Calculated properties

DFT (LDA) gives VSnS4 (C2/m) a computed electronic band gap of 0.0 eV.
DFT-PBEsol predicts that a neutral iridium-on-lanthanum antisite defect (IrLa) in LaIrSbO (P4/nmm) (32-atom cell) has an average DOS within approximately ±0.4 eV of the Fermi level of 0.282 states/eV per atom.
DFT-PBEsol gives Ba3La6Co2Cu (P-31m) a volume of 35 Å³ per atom.
DFT-PBEsol predicts that the (11-20) facet of BaPtTeO6 (P312) (7.9 Å film) (remark: doubtful: the cells may differ in a second way, such as a distortion that only some of them made, so their differences needn't come from the stated change) has an IP of 5.6 eV.
TASK predicts that phosphorus incorporated on the oxygen sublattice (PO) (site 5 of 5) in Lu2Si2O7 (lutetium disilicate) (P21/m) (1 in 28) has a computed largest eigenvalue gap in the neighborhood of the Fermi level of 3.402 eV and a computed HOMO-LUMO energy gap ΔE_HL of 1.298 eV. Measurements on undoped Lu2Si2O7 (C2/m) find an optical gap of 7.15 eV (10 K, exciton peak in synchrotron VUV luminescence excitation).
DFT-r2SCAN predicts that platinum incorporated on the silver sublattice (PtAg) (site 2 of 8) in Ag8CuIn5 (P3m1) (4.17% Pt) (remark: doubtful: the cells may differ in a second way, such as a distortion that only some of them made, so their differences needn't come from the stated change) has a lattice constant a of 3.041 Å, a unit-cell parameter c of 34.38 Å, a ⟨d_NN⟩ (dopant site, 12-fold coordination) of 2.963 Å and an atomic volume change ΔΩ/Ω_0 of 0.197 %.
vdW-DF2 gives zinc incorporated on the platinum sublattice (ZnPt) in RuPtNiAl3 (P4mm) (1 in 4) an average DOS within approximately ±0.4 eV of the Fermi level of 0.343 states/eV per atom.
DFT-HSE06 gives RuW3Ni2Cu2Al8 (Fmmm) (remark: doubtful: it includes the strain energy of another functional's geometry) an excess enthalpy over a mechanical mixture of Pmmm Ru2NiCuAl4 and Pmmm W2NiCuAl4 of 57.98 meV atom⁻¹.